Simulation summary

Calculations on AgAl3 (space group P-6m2) with PET-OMAD-S (machine-learned potential) yield a stiffness matrix element C44 of 20.95 GPa, a Poisson's ratio from the Hill-averaged bulk and shear moduli of 0.377, a longitudinal acoustic velocity (polycrystalline average) of 5.099 km/s, a transverse sound velocity vt of the polycrystalline aggregate of 2.269 km/s and a θD from the mean sound velocity of 301.0 K.
With PET-OMat-S (machine-learned potential), we obtain for trigonal TaVMoP3 (space group #156) a stiffness matrix element C44 of 177.8 GPa, a Poisson's ratio from the Hill-averaged bulk and shear moduli of 0.231, a longitudinal acoustic velocity (polycrystalline average) of 6.627 km/s, a transverse sound velocity vt of the polycrystalline aggregate of 3.918 km/s and a θD from the mean sound velocity of 528.7 K.
With PET-OMAD-S (machine-learned potential), we obtain for Cu2As (space group P4/nmm) a stiffness matrix element C44 of 19.73 GPa, a Poisson's ratio from the Hill-averaged bulk and shear moduli of 0.387, a longitudinal acoustic velocity (polycrystalline average) of 4.345 km/s, a transverse sound velocity vt of the polycrystalline aggregate of 1.865 km/s and a θD from the mean sound velocity of 261.9 K.
With MACE-MPA-0 (machine-learned potential), we obtain for tetragonal RuIrGeTi (space group #99) (remark: doubtful: the cell is unstable against strain in DFT) a stiffness matrix element C44 of 77.09 GPa and a Poisson's ratio from the Hill-averaged bulk and shear moduli of 0.392.
Calculations on otavite (CdCO3) with PET-OMAD-S (machine-learned potential) yield a stiffness matrix element C44 of 35.91 GPa, a Poisson's ratio from the Hill-averaged bulk and shear moduli of 0.341, a longitudinal acoustic velocity (polycrystalline average) of 5.431 km/s, a transverse sound velocity vt of the polycrystalline aggregate of 2.667 km/s and a θD from the mean sound velocity of 395.8 K.
Calculations on tetragonal ordered AlP0.25As0.75 (space group #121) with PET-OMAD-S (machine-learned potential) yield a stiffness matrix element C44 of 49.12 GPa, a Poisson's ratio from the Hill-averaged bulk and shear moduli of 0.276, a Vickers hardness HV from an empirical formula of 5.640 GPa, a longitudinal acoustic velocity (polycrystalline average) of 5.963 km/s, a transverse sound velocity vt of the polycrystalline aggregate of 3.317 km/s and a θD from the mean sound velocity of 391.1 K.
Calculations on hexagonal ordered Si0.5Ge0.5 (space group #187) with PET-OMAD-S (machine-learned potential) yield a stiffness matrix element C44 of 39.81 GPa, a Poisson's ratio from the Hill-averaged bulk and shear moduli of 0.246, a Vickers hardness HV from an empirical formula of 6.971 GPa, a longitudinal acoustic velocity (polycrystalline average) of 5.897 km/s, a transverse sound velocity vt of the polycrystalline aggregate of 3.423 km/s and a θD from the mean sound velocity of 408.4 K.
With DFT-PBEsol, we obtain for B1 NaBr a stiffness matrix element C44 of 9.24 GPa, a Poisson's ratio from the Hill-averaged bulk and shear moduli of 0.263, a longitudinal acoustic velocity (polycrystalline average) of 3.392 km/s, a transverse sound velocity vt of the polycrystalline aggregate of 1.923 km/s and a θD from the mean sound velocity of 214.7 K. As measured, it has a C44 of 10.15 GPa (single crystal, 298 K), a Poisson's ratio of 0.25 (polycrystal, 298 K), a longitudinal speed of sound of 3.28 km/s (at 298 K), a transverse speed of sound of 1.89 km/s (at 298 K) and a Debye temperature of 225 K (from elastic constants at 4.2 K).
With PET-OMat-S (machine-learned potential), we obtain for trigonal InAuCuSb (space group #156) a stiffness matrix element C44 of 32.29 GPa, a Poisson's ratio from the Hill-averaged bulk and shear moduli of 0.371, a longitudinal acoustic velocity (polycrystalline average) of 3.351 km/s, a transverse sound velocity vt of the polycrystalline aggregate of 1.518 km/s and a θD from the mean sound velocity of 184.0 K.
Calculations on hexagonal GaBNAs (space group #187) (-1% biaxial strain in the (0001) plane) with PBE+D3(BJ) yield a stiffness matrix element C44 of 4.35 GPa, an E(ε) − E(0) of 5.721 meV per atom and a Poisson's ratio from the Hill-averaged bulk and shear moduli of 0.285.
Calculations on tetragonal NaGaTe2 (space group #122) with DFT-PBEsol yield a stiffness matrix element C44 of 10.47 GPa.
Calculations on trigonal Hf2TiC3 (space group #164) with PET-OMAD-S (machine-learned potential) yield a stiffness matrix element C44 of 184.7 GPa, a Poisson's ratio from the Hill-averaged bulk and shear moduli of 0.206, a longitudinal acoustic velocity (polycrystalline average) of 6.532 km/s, a transverse sound velocity vt of the polycrystalline aggregate of 3.973 km/s and a θD from the mean sound velocity of 579.3 K.